DFT results

Compound, Symmetry, Case, Functional, Result, experiment
Sc₃AlO₆, Ia3̄, -, "HSE06, of the electrons alone, at long wavelengths", refractive index anisotropy (Δn) 0.000; refractive index 1.933, -
Hg2SnSiAs4, I-4, (102) surface, r2SCAN, surface energy σ 0.51 J/m², -
beta-HfB₂O₅, -, -, r2SCAN, lattice thermal conductivity κa at 300 K from r2SCAN BTE calculations 13.91 W/(m·K); phonon thermal conductivity along b at 300 K from r²SCAN Boltzmann transport calculations 11.76 W/(m·K); phonon thermal conductivity along the c axis at 300 K from r2SCAN Boltzmann transport calculations 13.19 W/(m·K); phonon MFP at 50% of cumulative κL at 300 K from the Boltzmann transport equation with r2SCAN 128.7 nm; direction-averaged phonon thermal conductivity of the isotopically pure crystal at 300 K from the Boltzmann transport equation with r2SCAN 13.05 W/(m·K); relative weight of four-phonon processes in the scattering of heat-conducting phonons at 300 K (r2SCAN Boltzmann transport) 2.5 %, -
B1 PbTe, -, carriers: electrons, HSE06, HSE06 electron effective mass along the lightest direction 0.05 m_e; largest principal electron effective mass (HSE06) 0.05 m_e; assured electron DOS mass mde calculated with the HSE06 hybrid functional 0.14 m_e; electron Fermi-surface complexity factor calculated with the HSE06 hybrid functional 5.3; assured electron complexity factor (HSE06) 5.3; HSE06 minimum direct CB1–CB2 splitting near the CBM 1.33 eV, -
KGe₂N₃, Cmc2₁, -, HSE06, formation energy per atom -0.15 eV/atom, -
LuP₃O₉, Cc, -, r2SCAN+rVV10, volume per atom 13.9 Å³/atom, "LuP3O9 (R-3): volume = 14.67 Å³/atom (100 K, diffraction)"
olivine-type Ca₂GeS₄(211) surface, -, -, r2SCAN+rVV10, surface energy σ 0.74 J/m², -
Sc3Te4, R3m, -, r2SCAN, intermediate-to-maximum principal plasma frequency ratio 1; solar absorptance of a flat surface 65 %; visible light transmittance of a film 10 nm thick 37 %; localized surface plasmon resonance quality factor −ε1/ε2 at 633 nm 0.00; power reflection coefficient at 633 nm 35 %; reflectance difference between polarizations at 633 nm 3 points, -
Pr3Mg4Tl4, Immm, -, r2SCAN, formation energy per atom -0.42 eV/atom, -
La₂S₃(301̄) surface, P2₁/m, -, r2SCAN, surface energy σ 0.58 J/m², -
Th3Ni3Sn4, I-43d, "(110) surface, no spin", r2SCAN, surface energy σ 1.21 J/m², -
ordered Mg₀.₂₅Zn₀.₇₅O, Cm, "temperature: 300, grain: 20, mass of: Mg, mass: 65.4", "Boltzmann equation in r2SCAN, with Mg's mass set to 65.4", "orientation-averaged phonon thermal conductivity at 300 K from the Boltzmann transport equation using r²SCAN and a modified mass for one element 39.22 W/(m·K); maximum directional κL at 300 K from the r2SCAN phonon Boltzmann transport equation with one element's mass modified 41.21 W/(m·K); lattice thermal conductivity along the least conductive direction at 300 K (BTE, r2SCAN, one element's atomic mass modified) 36.98 W/(m·K); lattice thermal conductivity anisotropy κ_max/κ_min at 300 K with one element's mass changed (BTE, r2SCAN) 1.11; isotopically pure average lattice thermal conductivity at 300 K (r2SCAN, BTE, one element's mass changed) 43.44 W/(m·K); mean phonon Γ/ω at 300 K (r2SCAN BTE, atomic mass of one species altered) 0.80 %", -